DFT results

crystal & symmetry & system & experiment & functional & result \\
\hline
Hg$_{2}$CdI$_{6}$ & C2/c, monoclinic & neutral missing I atom (VI), I-rich & - & r²SCAN+rVV10 & formation energy 1.67 eV \\
Pb15CrTe16 & Im-3m & - & - & HSE06 & density 7.95 g/cm³; energy above competing phases 27 meV/atom \\
NaZnAs(001) surface & P4/nmm, tetragonal & against: CdTe & - & band alignment (HSE06, as a correction to r²SCAN+rVV10) & barrier for electrons from CdTe by HSE06 at the most stable face 2.81 eV; barrier for holes from CdTe by HSE06 at the most stable face -3.08 eV; limiting barrier from CdTe by HSE06 -3.08 eV \\
MgCdSe$_{2}$ & Pna2$_{1}$, orthorhombic & - & - & HSE06 & calculated least direct gap 2.64 eV \\
N$_{2}$S$_{3}$O$_{5}$ & P2$_{1}$/c, monoclinic & - & - & r²SCAN+rVV10 & net magnetic moment 0.00 μB/atom \\
Ba3Sb2S7 & C2/c & - & - & HSE06 & calculated least direct gap 2.84 eV; calculated band gap with spin-orbit coupling 2.76 eV \\
monoclinic NaSbS$_{2}$ & C2/c, monoclinic & - & optical gap = 1.73 eV (at room temperature, by diffuse reflectance, on a powder) & HISS & calculated band gap by HISS 1.77 eV; calculated excess of the least direct gap over the band gap by HISS 0.00 eV \\
Ti4MoC4 & I4/m & dilute Y solute & - & r2SCAN & heat of solution of Y 0.84 eV; heat of solution of Y at saturation 1.00 eV; change of volume by one atom of Y 10.3 Å³ \\
MgHgTe$_{2}$ & P$\bar{4}$m2, tetragonal & - & - & r²SCAN+rVV10 & shear modulus 13 GPa; Young's modulus 35 GPa \\
CrTi$_{2}$O$_{5}$ & P$\bar{1}$, triclinic & neutral missing O atom (VO), O-rich & - & r²SCAN+U & formation energy 5.76 eV \\
BaMg2O3 & Cmc21 & no spin & - & r2SCAN & formation energy -2.81 eV/atom \\
Li2BaAu3 & P6/mmm & - & - & r²SCAN+rVV10 & density 10.07 g/cm³; energy above competing phases 58 meV/atom; cohesive energy 3.37 eV/atom; states at Fermi level 0.40 per eV per atom \\